First-principles data

Crystal, Symmetry, Method, Atomic volume [Å³/atom], experiment
monoclinic Nb2O2F3, C2/c, r²SCAN, 12.9, "volume 12.79 Å³/atom (296 K, diffraction)"
orthorhombic ZrGa3Al2, Cmmm, r²SCAN, 16.9, -
monoclinic Ba3Rh2In4, C2/m, r²SCAN, 29.8, -
triclinic CoClF2, P-1, r2SCAN+U+rVV10, 16.2, -
triclinic C20H24N8O6S6, P-1, r2SCAN+rVV10, 10.3, -
RbSrHoBr6, P-31c, r2SCAN+rVV10, 38.5, -
monoclinic Ti4Ir2In5, P2/m, r²SCAN, 18.9, -
monoclinic Zr6Nb2O17, C2, r²SCAN, 10.8, -
Np2Ni2In, P4/mbm, r²SCAN, 19.9, -
orthorhombic Zn(NH3)2Cl2, Ima2, r2SCAN+rVV10, 11.4, -
Nb5In, P4/mmm, r²SCAN, 18.6, -
tetragonal MgHf2Cu2, P4/mbm, r²SCAN, 17.5, -
orthorhombic Mg3Ni2Si3, Cmcm, r²SCAN, 15.1, -
trigonal Hf4Sn2CN, P-3m1, r²SCAN, 16.9, -
orthorhombic Ba3SrPtBi2, Immm, r2SCAN+rVV10, 42.0, -
rhombohedral Dy5Co2B6, R-3m, r²SCAN, 14.9, -
trigonal PbScInCl6, P312, r2SCAN+rVV10, 30.6, -
Na2Bi(CO3)(PO4), P21/m, r²SCAN, 14.2, -
ZrCo4Ga, F-43m, r²SCAN, 13.2, -
hexagonal PdAg3Au2, P6/mmm, r²SCAN, 17.2, -
BaCo2Al5, Immm, r²SCAN, 18.7, -
monoclinic PdAuTe4, C2/m, r2SCAN+rVV10, 25.4, -
orthorhombic Ce2PaO6, Immm, r²SCAN, 13.6, -
monoclinic Cs2Mg(SeO4)2·6H2O, P21/c, r²SCAN, 12.4, -
hexagonal Hf2V3Ge, P63/mmc, r²SCAN, 16.8, -
Li3SrOsN3, R-3, r²SCAN, 12.2, -
LaRhSn3, I4mm, r²SCAN, 25.1, -
orthorhombic Eu3(BH4)3(BO3), Cmc21, r²SCAN, 10.8, -
monoclinic LiMoBr6, C2/m, r2SCAN+U+rVV10, 27.6, -
hexagonal Ti4AsN3, P63/mmc, r²SCAN, 11.1, -
monoclinic Na2MnScS4, P2/m, r²SCAN, 19.3, -
monoclinic YScZr2As4, P2/m, r²SCAN, 21.3, -